hexagonal Mn3Sn (P63/mmc): calculated and measured properties

C33
- measured: 165.3 GPa (hexagonal kagome, antiferromagnetic, single crystal, 300 K, resonant ultrasound spectroscopy)
- calculated, PBEsol: 347.3 GPa
- calculated, r2SCAN: 150.9 GPa
- calculated, MACE-MPA-0 (machine-learned potential): 170.9 GPa
- calculated, HSE06: 120.8 GPa

Volume
- measured: 15.77 Å³/atom (diffraction)
- calculated, HSE03: 18.44 Å³/atom
- calculated, SevenNet-0 (machine-learned potential): 14.35 Å³/atom
- calculated, r2SCAN+rVV10: 16.17 Å³/atom
- calculated, PBEsol: 13.24 Å³/atom
- calculated, LDA: 12.83 Å³/atom
- calculated, SevenNet-l3i5 (machine-learned potential): 14.27 Å³/atom
- calculated, MACE-MPA-0 (machine-learned potential): 13.9 Å³/atom
- calculated, HSEsol: 17.65 Å³/atom
- calculated, HSE06: 18.39 Å³/atom
- calculated, r2SCAN: 16.5 Å³/atom
- calculated, BEEF-vdW: 15.45 Å³/atom

Lattice constant c
- measured: 4.52 Å (Ni3Sn (D0_19) type, single-phase alloy near 21.4 at.% Sn, X-ray diffraction)
- calculated, r2SCAN: 4.602 Å